Calculated properties

rhombohedral Cu3AuSn6 (R-3m), uniaxial [0001] strain of -3%, laterally clamped
functional: r2SCAN meta-GGA
density of electronic states g(E) within roughly 0.2 eV on either side of the Fermi level: 0.364 states/eV per atom
E_strain: 8.112 meV per atom
uniaxial normal stress (compression negative): -4.115 GPa

tetragonal ordered Ge0.25Si0.75 (P-4m2)
functional: GGA-PBEsol
atomic volume: 20.8 Å³ per atom

tetragonal CuSiP2 (I-42d), uniaxial [100] strain of -3.6%, laterally clamped
functional: GGA-PBEsol
density of electronic states g(E) within roughly 0.2 eV on either side of the Fermi level: 0.489 states/eV per atom
E_strain: 7.414 meV per atom
uniaxial normal stress (compression negative): -3.783 GPa

tetragonal Sc3AuIn2 (P4/mmm)
functional: MACE-MPA-0 (machine-learned potential)
remark: without LO-TO splitting
maximum zone-center phonon frequency (no LO-TO splitting): 198 1/cm

tetragonal Mn3CoNi12 (P4/mmm)
functional: SevenNet-0 (machine-learned potential)
C44: 77.67 GPa
Hill-averaged Poisson ratio: 0.347
longitudinal acoustic velocity (polycrystalline average): 5.486 km s⁻¹
vt (polycrystal): 2.654 km s⁻¹
Debye temperature from elastic constants: 397.3 K

trigonal H2Ca2O3 (P-3m1)
functional: rev-vdW-DF2
ρ_calc: 2.580 g/cm^3
average nearest-neighbor distance: 1.572 Å
lattice parameter a: 3.484 Å
unit-cell edge length c: 7.968 Å
⟨dNN⟩ (Ca site, 6-fold coordination): 2.387 Å

trigonal ZrAl5C4 (P3m1)
functional: MS1
calculated electronic band gap: 0.00 eV

HfLi4Zn (F-43m)
functional: r2SCAN meta-GGA
atomic volume: 16.0 Å³ per atom

rhombohedral Ge3Bi2Te6 (R-3m)
functional: DFT-LDA
atomic volume: 29.3 Å³ per atom
observed: Ge3Bi2Te6 (R3m): volume = 28.37 Å³/atom (diffraction)

trigonal Rb2KNb3O9 (P3m1), under 3 GPa pressure
functional: PET-OMat-S+D3(BJ) (machine-learned potential)
atomic volume: 13.4 Å³ per atom

tetragonal Rb2SnBrI3 (I4mm)
functional: r2SCAN meta-GGA
atomic volume: 49.5 Å³ per atom

monoclinic PbHgS2 (P21/m)
functional: rev-vdW-DF2
ΔHf: -0.31 eV atom⁻¹

Mn2FePt2CoAl2 (P-4m2)
functional: PBEsol+DMFT
largest persistent d-electron local moment in the paramagnet: 3.539 μ_B
maximum instantaneous local moment of a d shell: 3.700 μ_B

rhombohedral Pb3CdSe2Te2 (R-3m), ε_biax = +0.75% in the (11-20) plane
functional: HSE06 hybrid DFT
calculated electronic band gap: 1.02 eV

orthorhombic Ca2PN3 (Cmce)
functional: GGA-PBEsol
me*: 0.59 m0

4H-germanium, +3% axial strain in the [0001] direction
functional: HSE06 hybrid DFT
calculated electronic band gap: 0.21 eV

β-stannous selenide (Cmcm)
functional: HSEsol
remark: doubtful: the k-points may have missed a band edge, or a crossing of bands
calculated electronic band gap: 0.70 eV
observed: SnSe (phase not stated): band gap = 0.9 eV (indirect, bulk)

triclinic Al5GaN5As (P1), ε_biax = +1.2% in the (001) plane
functional: r2SCAN meta-GGA
me*: 0.26 m0

monoclinic Ag4Au5Cu (P2/m)
functional: optB88-vdW
remark: doubtful: it includes the strain energy of another functional's geometry
ΔHf: -0.03 eV atom⁻¹

cubic BaWO3 (Pm-3m)
functional: GGA-PBEsol
ρ_calc: 9.411 g/cm^3
average nearest-neighbor distance: 2.178 Å
lattice parameter a: 4.024 Å
⟨dNN⟩ (Ba site, 12-fold coordination): 2.845 Å

Rh5Ni2 (I4/mmm), at 8 GPa
functional: GGA-PBEsol
remark: doubtful
degree of spin polarisation around EF: -10.80 %

orthorhombic FeZn3O4 (Amm2), spiral magnetic structure, 120° turn angle
functional: GGA-PBEsol
total magnetic moment per atom: 0.00 μB per atom

triclinic C8H8ClNO6 (P-1), under 4 GPa pressure
functional: HSE06+D3
atomic volume: 8.5 Å³ per atom
observed: C8H8ClNO6 (P-1) at ambient pressure: volume = 10.37 Å³/atom (223 K, diffraction)

orthorhombic SrPdFeAl5 (Imm2)
functional: r²SCAN+rVV10
total magnetic moment per atom: 0.28 μB per atom